Task: estimate the DFT-PBEsol result for Mg₃HgO₄ (space group P4̄3m).
Answer: V/N 13 A^3/atom

Q: What does DFT-r2SCAN give for Ti2AlN (space group R-3m)?
A: The V/N is 13 A^3/atom.

Task: estimate the DFT-r2SCAN result for chalcopyrite ZnSnSb₂ (under uniaxial strain of -3% in the [110] direction).
Answer: V/N 31 A^3/atom

When SrHfF6 (P21/c) is measured, the volume is 15.94 Å³/atom (293 K, diffraction).
Q: What does r²SCAN+D3(BJ)-ATM give for SrHfF6 (space group Fm-3m) (started as Fm-3m)?
A: The V/N is 21 A^3/atom.

Task: estimate the PET-MAD-S 1.6 (machine-learned potential) result for zincblende SiGe (space group F4̄3m) ((110)-plane biaxial strain: +2.4%).
Answer: V/N 22 A^3/atom

Q: What does MACE-MPA-0+D3(BJ) (machine-learned potential) give for MgZnO₂ (space group C2/m) (under uniaxial strain of -2% in the [010] direction)?
A: The V/N is 10 A^3/atom.

Q: What does SevenNet-0 (machine-learned potential) give for Sc₂TiRuAl₂ (space group I4mm) (remark: doubtful: it relaxed to a cell whose proportions differ from the given one's by over 8%)?
A: The V/N is 18 A^3/atom.

Task: estimate the DFT-PBEsol result for Na₂LiAu₃C₆ (space group R32).
Answer: V/N 19 A^3/atom

Q: What does MACE-MPA-0 (machine-learned potential) give for AuAgCl₆ (space group P312)?
A: The V/N is 25 A^3/atom.

Q: What does DFT-HSE06 give for Pt4Ni (space group I4/m)?
A: The V/N is 15 A^3/atom.

Q: What does DFT-HSE06 give for Rb2CdZrO4 (space group I-4)?
A: The V/N is 20 A^3/atom.

In experiments on BaZrO3 (Pm-3m), the volume is 14.73 Å³/atom (diffraction).
Q: What does rev-vdW-DF2 give for BaZrO3 (space group R-3)?
A: The V/N is 16 A^3/atom.

Q: What does PET-OMAD-S (machine-learned potential) give for CsTlCu2Br2Cl2 (space group C2)?
A: The V/N is 31 A^3/atom.

Task: estimate the PET-OMAD-S (machine-learned potential) result for TaNiGe (space group Pnma).
Answer: V/N 14 A^3/atom

Q: What does DFT-r2SCAN give for K₂MgH₃F (space group Immm) (at 1.5 GPa)?
A: The V/N is 15 A^3/atom.

Experimentally, BN (F-43m) has a volume of 5.91 Å³/atom (diffraction).
Q: What does DFT-PBEsol give for BN (space group F-43m)?
A: The V/N is 6 A^3/atom.

Q: What does DFT-HSE06 give for CdSc3N (space group Pm-3m)?
A: The V/N is 18 A^3/atom.

Q: What does MS-B86bl give for TiRhPtAu (space group Pmmm)?
A: The V/N is 15 A^3/atom.

Task: estimate the SevenNet-l3i5 (machine-learned potential) result for double perovskite Cs2NaYI6 (space group Fm-3m).
Answer: V/N 48 A^3/atom

Task: estimate the DFT-PBEsol result for TaNb₅S₆ (space group P3̄1m) ((0001)-plane biaxial strain: +3%).
Answer: V/N 16 A^3/atom

Q: What does DFT-r2SCAN give for LiYSe₂ (space group R3̄m)?
A: The V/N is 23 A^3/atom.

Task: estimate the PET-OMat-S (machine-learned potential) result for In4GaPAs4 (space group Imm2).
Answer: V/N 28 A^3/atom

Task: estimate the MACE-MPA-0 (machine-learned potential) result for LuH₂Se₂Cl (space group P2₁/m).
Answer: V/N 20 A^3/atom

Task: estimate the DFT-r2SCAN result for SrAu₂AlSn (space group Imm2).
Answer: V/N 23 A^3/atom